beta-ferrous selenide in No. 129 | r2SCAN+rVV10 | volume 21.0 Å³/atom; vs experimental value: volume 19.68 Å³/atom (293 K, diffraction)
LaFeTh2N5 in I4/mcm | r²SCAN | volume 14.6 Å³/atom